Computed values

Calculations on Pd5ZnSb in P4/mmm, no. 123 with PET-OMAD-S (machine-learned potential) yield a Hill-averaged shear modulus G_H of 53.91 GPa, a Young's modulus (Voigt–Reuss–Hill average) of 145.2 GPa, an elastic tensor component C11 of 204.4 GPa, an elastic tensor component C12 of 115.6 GPa, an elastic tensor component C13 of 144.9 GPa and an elastic tensor component C33 of 203.8 GPa.
With SevenNet-l3i5 (machine-learned potential), we obtain for SrPd2In in P63/mmc, no. 194 a bulk modulus B of 50 GPa.
With HSE, we obtain for Sr2ZnWO6 (strontium zinc tungstate) in I4/m, no. 87 a calculated E_gap of 4.5 eV.
With r²SCAN, we obtain for Ca2Ir2Pb in Immm, no. 71 (lattice fixed to that of Ca2Ir2Al) a calculated E_gap of 0.0 eV.
Calculations on CdHfN2 in I41/amd (on the lattice of ZnHfN2) with TM yield a direction-averaged hole mass m_h (harmonic mean) of 0.557 m₀.
With PET-OMat-S (machine-learned potential), we obtain for Sr2IrZn in P21/m, no. 11 a softest optical mode frequency at q = 0 (negative if unstable) of 43.27 cm⁻¹.
With vdW-DF-C09, we obtain for Ta5W3 in R32, no. 155 (-1% strain applied along the [0001] axis) a calculated E_gap of 0.0 eV.
With r²SCAN-L, we obtain for Ta4Mo3 in I4/mmm, no. 139 an electronic density of states near the Fermi level (within about 0.2 eV) of 0.894 states/eV per atom.
Calculations on VTi2NbO8 in Cmm2 (on the lattice of VHf2NbO8) with SCAN yield a net spin moment of 0.2 μB per atom.
With GGA-PBEsol, we obtain for YPt2Sn in P63/mmc (-3% uniaxial strain along [1-100]) a volume of 20 Å³ per atom.
Calculations on C12H12Br2Cl2AuN2 in P-1, no. 2 (-1.2% strain applied along the [100] axis) with r²SCAN+D3(BJ) yield a volume of 12 Å³ per atom.
With M06-SX, we obtain for ordered Mg0.25Hg0.75Se0.25Te0.75 in P3m1, no. 156 a CBM effective mass of 0.04 m₀.
With HSE, we obtain for CaSiF6 (calcium hexafluorosilicate) in R-3, no. 148 (remark: doubtful: it relaxed to a cell whose proportions differ from the given one's by over 8%) a volume of 15 Å³ per atom.
With rVV10, we obtain for C4H3BrN2 in P21/c a volume of 12 Å³ per atom. As measured, it has a volume of 12.61 Å³/atom (193 K, diffraction).
Calculations on Sc2OsNi in P4/mmm, no. 123 with GGA-PBEsol yield an elastic tensor component C33 of 234.2 GPa, an elastic tensor component C44 of 60.54 GPa, a VRH Poisson's ratio of 0.293, a longitudinal wave velocity of the polycrystalline aggregate of 5.135 km/s, an aggregate shear-wave velocity V_S of 2.779 km/s and a Debye temperature derived from elastic moduli of 369.0 K.
Calculations on Y2GaAl4Si in Amm2, no. 38 with vdW-DF-C09 yield an electronic density of states near the Fermi level (within about 0.2 eV) of 0.246 states/eV per atom.
Calculations on RbTe in Pbam, no. 55 (+2.4% strain applied along the [100] axis) with r²SCAN yield a CBM effective mass of 0.95 m₀.
Calculations on BaTiPb2O6 in P4mm, no. 99 with TASK yield a calculated E_g (direct) of 1.656 eV.
Calculations on Ti6C3N2 in C2/m with SevenNet-l3i5 (machine-learned potential) yield a ΔE_f of -1.2 eV/atom.
With GAM, we obtain for FeGa in Pm-3m, no. 221 a volume of 13 Å³ per atom. When FeGa (R-3m) is measured, the volume is 13.33 Å³/atom (diffraction).
Calculations on Ru3Ag2NiAl2 in P4/mmm, no. 123 with GGA-PBEsol yield an electronic density of states near the Fermi level (within about 0.2 eV) of 1.064 states/eV per atom, a spin polarisation of the electronic states near the Fermi level of -1.42 % and a max. atomic spin moment m_s of 1.133 μ_B.
Calculations on Hf2AlN in R3m (on the lattice of Hf2InN) with vdW-DF2 yield an electronic density of states near the Fermi level (within about 0.2 eV) of 0.419 states/eV per atom and an average Fermi velocity of 4.386 10⁵ m/s.
With MS0, we obtain for K2NiF4-type Ca2GeO4 in I4/mmm a threshold energy for strong absorption (10 per micrometer) of 5.191 eV, a R(589 nm) of 10.18 %, an optical constant n at 589 nm of 1.937, a k at 589 nm of 0.000, an optical constant n at 193 nm of 2.455 and a k at 193 nm of 0.381.
Calculations on O in P42/mnm (at 6 GPa) with sX-LDA yield a max. atomic spin moment m_s of 0.889 μ_B.
With LDA, we obtain for ordered Cu2SnSe0.5S0.5Te2 in Cm, no. 8 (remark: doubtful: it includes the strain energy of another functional's geometry) a ΔE_f of -0.2 eV/atom.
Calculations on Y2W in I4/mmm, no. 139 (under 2 GPa pressure) with AM05 yield a volume of 24 Å³ per atom.
With HSE, we obtain for PtCu5Al4 in P3m1, no. 156 ((0001) biaxial strain, ε = -1.2%) a volume of 14 Å³ per atom.
With WC, we obtain for WMnFeZn in F-43m, no. 216 (lattice fixed to that of WMnFeAl) an electronic density of states near the Fermi level (within about 0.2 eV) of 0.878 states/eV per atom, an average Fermi velocity of 1.807 10⁵ m/s, a spin polarisation of the electronic states near the Fermi level of -80.98 % and a max. atomic spin moment m_s of 0.655 μ_B.
Calculations on Ta2ZnC in R-3m (on the lattice of Mo2ZnC) with HSEsol+SOC yield a calculated E_gap of 0.0 eV.
With EAM (force field), we obtain for Ni6PtPd in Fm-3m (remark: without LO-TO splitting) a top zone-centre optical mode of 305 cm⁻¹.
Calculations on Cs2PbCl2At2 in I4/mmm, no. 139 with GGA-PBEsol yield a CBM effective mass of 0.31 m₀.
Calculations on Y2MnZrS6 in R3, no. 146 with LDA yield a direction-averaged hole mass m_h (harmonic mean) of 0.978 m₀ and a max. atomic spin moment m_s of 4.293 μ_B.